First-principles data

formula, symmetry, case, method, result, experiment
MnFeNi6, P4/mmm, -, TPSS, magnetic moment 1.24 μB/atom, -
Ti8Si7Ge, Fmmm, -, DFT (PBE), density of states within about 0.4 eV of the Fermi level 0.596 states/eV per atom, -
WFe, Cmmm, -, WC, magnetic moment 0.00 μB/atom, -
NaBiTi2O6, C2/m, -, r2SCAN meta-GGA, volume 15.3 Å³/atom, -
ZrS2, -, "sheet, on the lattice of ZrSe2", DFT (PBE), electron affinity 5.12 eV, -
SnZnO2, P4/nmm, -, HSE06@PBE, calculated smallest direct gap 2.053 eV, -
WMoSe3Te, -, "free-standing 2D crystal, uniaxial ΔL/L_0 = -0.75% along the in-plane direction orthogonal to a shortest lattice vector", r2SCAN meta-GGA, calculated band gap 1.42 eV, -
HfTaS2Se2, Pm, +3% (100) biaxial strain, PBE+D3(BJ), "density of states within about 0.2 eV of the Fermi level 0.404 states/eV per atom; energy relative to the unstrained cell 19.02 meV/atom; mean in-plane stress, positive in tension 4.603 GPa", -
SnGeS4, -, sheet, DFT (PBE), mean distance to the nearest neighbour 2.474 Å; height between the outermost atoms 2.910 Å; lattice constant a 3.569 Å; lattice constant b 6.198 Å; mean distance from the S site to its 3 nearest neighbours 2.516 Å, -
Ni2Cu3Ag3, P-6m2, -, PET-OMat-S (machine-learned potential), lowest optical phonon at the zone centre (negative if imaginary) -54.32 cm⁻¹, -
NbCr2Si6, C222, -2% (001) biaxial strain, DFT (PBE), volume 12.6 Å³/atom, -
AgCuAl6, P4/mmm, -0.8% (001) biaxial strain, PET-OMAD-S (machine-learned potential), "energy relative to the unstrained cell 0.885 meV/atom; mean in-plane stress, positive in tension -1.181 GPa", -
PbGe11, P3m1, -, DFT (PBE), volume 25.3 Å³/atom, -
rock-salt ScS, -, "+1.5% (110) biaxial strain, out-of-plane dimension fixed", r2SCAN meta-GGA, "density of states within about 0.2 eV of the Fermi level 0.539 states/eV per atom; mean Fermi velocity 7.174 10⁵ m/s; energy relative to the unstrained cell 5.460 meV/atom; mean in-plane stress, positive in tension 3.483 GPa", -
ZnGeN2, P2_1/c, -, PBE0@PBE, calculated smallest direct gap 3.470 eV, "ZnGeN2 (Pna21): band gap = 3.2 eV (powder, diffuse reflectance at room temperature)"
Zr2N2S, P63/mmc, +3% uniaxial strain along [1-100], DFT (PBE), mean electronic relative permittivity 9.548; long-wavelength refractive index (mean over directions) 3.090, -